MgCdGe2As4 (I-4), at 1 GPa; SCAN; volume: 24.4 Å³/atom
In2Ga3Sb5 (I-4m2); PBEsol+D3; volume: 30.9 Å³/atom
SbAsO4 (I41md); hybrid DFT (HSE06); volume: 12.4 Å³/atom; vs experiment: SbAsO4 (P21/m): volume = 14.65 Å³/atom (diffraction)
VMnGa (I4mm), -1.5% uniaxial strain along [001]; DFT-PBEsol; volume: 12.2 Å³/atom
HfZr2 (P6/mmm), -1% biaxial strain in the (0001) plane; AM05; volume: 21.5 Å³/atom
Cu5Ge (C2/m); HISS; volume: 12.4 Å³/atom
CdTiTeO6 (P312); DFT (r2SCAN); volume: 12.3 Å³/atom
ScGaAl2O6 (R3m); DFT-PBEsol; volume: 10.1 Å³/atom
ZrTaN (P4/nmm); hybrid DFT (HSE06); volume: 14.4 Å³/atom
Ba2CdCaSe4 (P2/m); SevenNet-l3i5 (machine-learned potential); volume: 30.6 Å³/atom
Ba2CaSe3 (P-3m1); DFT (LDA); volume: 30.8 Å³/atom
HfTi3C4 (Pm-3m); OFR2; volume: 10.7 Å³/atom
Pb4S2SeTe (P4mm), +3% uniaxial strain along [100]; PET-OMAD-S (machine-learned potential); volume: 28.8 Å³/atom
AlN (P42/mnm), +1.5% uniaxial strain along [110]; MEAM (force field); volume: 10.9 Å³/atom; vs experiment: unstrained AlN (P63mc): volume = 10.43 Å³/atom (diffraction)
K2TeSOF4 (Cm); DFT (r2SCAN); volume: 20.2 Å³/atom
Ta4Nb4NiPd3 (I4mm), at 1.5 GPa; r²SCAN+SOC; volume: 16.4 Å³/atom
scheelite-type LuVO4 (I41/a), at 20 GPa; DFT (LDA); volume: 9.9 Å³/atom; vs experiment: LuVO4 (I41/amd) at ambient pressure: volume = 12.80 Å³/atom (298 K, diffraction)
In5AlAs3Bi3 (P3m1); DFT-PBEsol; volume: 31.9 Å³/atom
Al2Sn2Se3S (Fmm2); DFT (r2SCAN); volume: 25.8 Å³/atom
GeSi5C5Sn (P3m1), -0.8% biaxial strain in the (0001) plane; TM (remark: doubtful: the cell may not be fully relaxed); volume: 12.2 Å³/atom
NbSe2 (P42/mnm), at 2.5 GPa; SevenNet-0 (machine-learned potential); volume: 23.6 Å³/atom; vs experiment: NbSe2 (P-6m2) at ambient pressure: volume = 21.56 Å³/atom (diffraction)
hcp Mn; PET-OMAD-S (machine-learned potential); volume: 10.3 Å³/atom; vs experiment: Mn (I-43m): volume = 12.20 Å³/atom (diffraction)
Sc2SiSe (C2/m); HSEsol; volume: 20.0 Å³/atom
Zr2MoN (Immm); mBEEF; volume: 16.5 Å³/atom